Simulation summary

Within hybrid DFT (HSE06), BiNaO$_6$SrTi (F-43m) is found to have an average volume per atom of 12.7 Å³ per atom. Within SevenNet-l3i5 (machine-learned potential), ordered HfRhSb$_{0.75}$As$_{0.25}$ (P-43m) is found to have an average volume per atom of 20.5 Å³ per atom. Within MACE-MPA-0 (machine-learned potential), CuIrMo$_4$TaW (Pmm2) (+2% (010) biaxial strain) is found to have an average volume per atom of 15.9 Å³ per atom. Within DFT (PBEsol), beta-Mn-type Al$_2$CMo$_3$ (+3% (110) biaxial strain) is found to have an average volume per atom of 13.7 Å³ per atom. When Ag2Ba (Imma) is measured, the volume is 27.99 Å³/atom (293 K, diffraction). Ag$_2$Ba (P6/mmm) was studied in PET-OMat-S (machine-learned potential), where its average volume per atom equals 30.7 Å³ per atom. Within DFT (PBEsol), Fe$_3$Mn$_4$Ni (P-4m2) (remark: doubtful) is found to have an average volume per atom of 10.5 Å³ per atom. Within PET-OMat-S (machine-learned potential), GeLaSbZn$_2$ (P4/nmm) is found to have an average volume per atom of 23.1 Å³ per atom. Li$_{14}$N$_6$O$_3$P$_2$ (P-3) was studied in PET-OMat-S (machine-learned potential), where its average volume per atom equals 9.0 Å³ per atom. Ti4W5 (I4/mmm) (+1.2% uniaxial strain along [100]) was studied in DFT (PBEsol), where its average volume per atom equals 15.9 Å³ per atom. When InNi2 (P63/mmc) is measured, the volume is 13.56 Å³/atom (diffraction). InNi$_2$ (C2/m) was studied in DFT (PBEsol), where its average volume per atom equals 13.5 Å³ per atom. Sr5PbTe6 (P-31m) was studied in DFT (LDA), where its average volume per atom equals 35.2 Å³ per atom. Within DFT (PBEsol), Ba$_2$BiNbO$_6$ (P-1) is found to have an average volume per atom of 15.5 Å³ per atom. Within DFT (r2SCAN), NiO$_6$Sr$_2$Ta (Fm-3m) is found to have an average volume per atom of 12.1 Å³ per atom. Cr$_3$Ni (Pm-3n) (-0.5% (001) biaxial strain) was studied in MEAM (force field), where its average volume per atom equals 12.0 Å³ per atom. Experiment gives GaLiSe2 (Pna21) a volume of 22.98 Å³/atom (diffraction). Within MACE-MPA-0 (machine-learned potential), chalcopyrite GaLiSe$_2$ is found to have an average volume per atom of 24.2 Å³ per atom. Experiment gives CdO (Fm-3m) at ambient pressure a volume of 12.94 Å³/atom (diffraction). Within DFT (PBEsol), CdO (P63mc) (at 4 GPa) is found to have an average volume per atom of 15.8 Å³ per atom.